Computed values

When BeCN2 (space group Pc) is calculated with r2SCAN+rVV10, the net magnetic moment is 0.00 μB/atom.
We ran DFT (PBEsol) on CrSi2-type TaGe2 and found that its logarithmic mean energy of the phonons that couple is 16.3 meV, its London penetration depth without defects is 64 nm, its coherence length without defects is 230 nm, its spread of the superconducting gap over the Fermi surface is 25 % and its product of λ and the phonons' mean square energy is 181 meV².
When BaCaPt (space group Pnma) (compare: mixture) is calculated with RPBE, the volume in RPBE is 32.75 Å³ per atom and the formation energy in RPBE is -0.671 eV per atom.
We ran DD-r2SCANH with spin-orbit coupling on Tl2CaO2 (space group R-3m) and found that its calculated band gap is 2.90 eV.
When Li2CuSn2 (space group I41/amd) is calculated with r2SCAN meta-GGA, the volume is 18.8 Å³/atom.
Experimentally, La3Ga5SnO14 (P321) has a band gap of 4.6 eV (UV-vis absorption edge). When La3Ga5SnO14 (space group P321) is calculated with DD-r2SCANH with spin-orbit coupling, the calculated band gap is 6.38 eV.
We ran r2SCAN meta-GGA on NaPb2SbTe4 (space group C2/m) and found that its net magnetic moment is 0.00 μB/atom.
When CsTaTe3 (space group P63/mmc) is calculated with r2SCAN+rVV10, the density is 6.50 g/cm³, the energy above competing phases is -11 meV/atom, the cohesive energy is 4.07 eV/atom and the states at Fermi level is 0.36 per eV per atom.
We ran r2SCAN meta-GGA on SrAlNbO5 (space group C2/c) and found that its calculated band gap is 3.70 eV.
When PbHg(SCN)4 (space group I222) is calculated with HSE06 hybrid DFT, the calculated band gap is 3.30 eV.
When BaSiH (space group Cmcm) is calculated with r2SCAN meta-GGA, the calculated band gap is 0.00 eV.
When LiMg4In (space group Amm2) is calculated with r2SCAN meta-GGA, the phonon-limited resistivity at 300 K is 7.5 μΩ cm.